{"formula": "Mn7PoO12", "sg": "Pmm2, #25", "xc": "r2SCAN meta-GGA", "atomic volume [Å³/atom]": 11}
{"formula": "Ta5C3S4", "sg": "P3m1", "xc": "DFT (PBE)", "atomic volume [Å³/atom]": 17}
{"formula": "Cs2MnPdCl6", "sg": "P4/mmm, #123", "xc": "r2SCAN+U+rVV10", "atomic volume [Å³/atom]": 26}
{"formula": "ScZrN2", "sg": "P4/mmm", "xc": "r2SCAN meta-GGA", "atomic volume [Å³/atom]": 12}
{"formula": "CrFeCo2", "sg": "P4/mmm, #123", "xc": "r2SCAN meta-GGA", "atomic volume [Å³/atom]": 11}
{"formula": "YAlF6", "sg": "Imma, #74", "xc": "DFT (PBE)", "atomic volume [Å³/atom]": 20}
{"formula": "ZrO2", "sg": "P4/nmm, #129", "xc": "DFT (PBE)", "atomic volume [Å³/atom]": 11, "experiment": "ZrO2 (P21/c): volume = 11.88 Å³/atom (diffraction)"}
{"formula": "LiSi2N3", "sg": "Cc, #9", "xc": "DFT (PBE)", "atomic volume [Å³/atom]": 10}